Simulation summary

[r2SCAN and HSE06] tetragonal AgB2O4 [I-42d, #122]: stiffness coefficient c11 = 350 GPa, stiffness coefficient c12 = 90.8 GPa, stiffness coefficient c13 = 97.8 GPa, stiffness coefficient c33 = 274 GPa, stiffness coefficient c44 = 86.4 GPa, stiffness coefficient c66 = 69.0 GPa
[r²SCAN] rhombohedral UY6O12 [R-3, #148]: u_rms of Y along c at 298 K = 0.065 angstrom, rms displacement of Y perpendicular to c at 298 K = 0.068 angstrom, u_rms of U along c at 298 K = 0.055 angstrom, rms displacement of U perpendicular to c at 298 K = 0.054 angstrom, u_rms of O along c at 298 K = 0.079 angstrom, rms displacement of O perpendicular to c at 298 K = 0.085 angstrom
[r²SCAN] CuNb2O6 [P-1]: cell volume per atom = 12.4 Å^3/atom; vs lab value: CuNb2O6 (Pbcn): volume 11.26 Å³/atom (diffraction)
[r2SCAN+rVV10] hexagonal ZnBaOTe [P63mc, #186], at 300 kelvin: cubic force at classical thermal amplitudes (% of harmonic) = 24, four-phonon percentage of the total scattering rate of heat-carrying phonons = 9, percentage of lattice thermal conductivity from wave-like tunnelling = 2